At the DD-r²SCANH level, neutral antisite Hg on the Na sublattice (Hg_Na) in Na2HgBr4 in Cmmm, no. 65 (28-atom cell) (remark: doubtful) shows a calculated largest energy gap near the Fermi level of 1.941 eV. At the hybrid DFT (HSE06) level, hawleyite (CdS) shows a calculated largest energy gap near the Fermi level of 2.118 eV and a calculated energy separation between the highest filled and lowest empty states of 2.118 eV. As measured, CdS (F-43m) has a band gap of 2.4 eV (zincblende, 300 K, direct). According to hybrid DFT (HSE06), a substitutional Hg impurity at the Zn site (Hg_Zn) in CuZn2P2O8 in P-1, no. 2 (1 in 4) (remark: doubtful) has a calculated largest energy gap near the Fermi level of 3.633 eV. At the HSE06+D3(BJ) level, a substitutional Pb impurity at the Bi site (Pb_Bi) in SrBi2S4 in R-3m, no. 166 (1 in 8) shows a calculated largest energy gap near the Fermi level of 1.219 eV, a calculated energy separation between the highest filled and lowest empty states of 0.397 eV, a total spin magnetic moment of the cell of 1 Bohr magnetons and a max. atomic spin moment m_s of 0.186 Bohr magnetons. At the hybrid DFT (HSE06) level, stannite Cu2ZnGeSe4 in I-42m, no. 121 (remark: doubtful) shows a calculated largest energy gap near the Fermi level of 0.847 eV. As measured, Cu2ZnGeSe4 (I-4) has a band gap of 1.38 eV (powder, diffuse reflectance). According to HSE06+D3(BJ), a neutral Cl-site vacancy (V_Cl) (site 3 of 3) in TiCl3 in C2/c, no. 15 (32-atom cell) has a calculated largest energy gap near the Fermi level of 0.907 eV, a calculated energy separation between the highest filled and lowest empty states of 0.907 eV, a total spin magnetic moment of the cell of 9 Bohr magnetons and a max. atomic spin moment m_s of 1.215 Bohr magnetons. At the hybrid DFT (HSE06) level, cubic InAs in F-43m, no. 216 shows a calculated largest energy gap near the Fermi level of 0.419 eV and a calculated energy separation between the highest filled and lowest empty states of 0.419 eV. In the lab, it shows a band gap of 0.36 eV (cubic, 300 K). At the hybrid DFT (HSE06) level, In2Al2NP3 in Pmm2, no. 25 shows a calculated largest energy gap near the Fermi level of 0.826 eV and a calculated energy separation between the highest filled and lowest empty states of 0.826 eV.